Task: estimate the optB86b-vdW result for triclinic AgBiP2S6 (space group P-1).
Answer: a-axis lattice constant 6.407 Å, lattice constant b 7.171 Å, lattice constant c 9.588 Å, α 92.24 °, β angle 91.44 ° and lattice angle γ 95.36 °
When it is measured, a = 6.383, b = 7.144, c = 9.537 Å (single crystal, 298 K, single-crystal X-ray diffraction, on the paper's own axes).

Q: What does vdW-DF2 give for AuIn2 (space group Fm-3m)?
A: The a-axis lattice constant is 7.100 Å.
In the lab, AuIn2 (Fm-3m) shows a = 6.502 Å (diffraction).

Q: What does rev-vdW-DF2 give for tetragonal Na3SbS4 (space group P-421c)?
A: The a-axis lattice constant is 7.119 Å and the lattice constant c is 7.274 Å.
As measured, Na3SbS4 (P-421c) has a = 7.16, c = 7.291 Å (tetragonal, powder, structural analysis from earlier work).

Task: estimate the revPBE+D3 result for KClO4 (space group Pnma).
Answer: a-axis lattice constant 8.969 Å, lattice constant b 5.772 Å and lattice constant c 7.379 Å
Experiment gives it a = 8.768, b = 5.624, c = 7.204 Å (120 K, diffraction, on the paper's own axes).

Q: What does r2SCAN give for monoclinic CsSbS2 (space group P2_1/c)?
A: The a-axis lattice constant is 7.822 Å, the lattice constant b is 9.895 Å, the lattice constant c is 7.114 Å and the β angle is 101.36 °.
In the lab, it shows a = 7.715, c = 7.059 Å (structure determination, on the paper's own axes).

Q: What does LDA give for C15 ZrCo2 (space group Fd-3m)?
A: The a-axis lattice constant is 6.738 Å.
In experiments on it, a = 6.9 Å (C15).

Q: What does rVV10 give for monoclinic Cs3Nb2AsSe11 (space group Cc)?
A: The a-axis lattice constant is 15.411 Å, the lattice constant b is 13.816 Å, the lattice constant c is 10.271 Å and the β angle is 98.71 °.

Task: estimate the PBE result for GdFeO3-type YTiO3.
Answer: a-axis lattice constant 5.703 Å, lattice constant b 7.681 Å and lattice constant c 5.331 Å
When it is measured, a = 5.679 Å (293 K, diffraction, on the paper's own axes).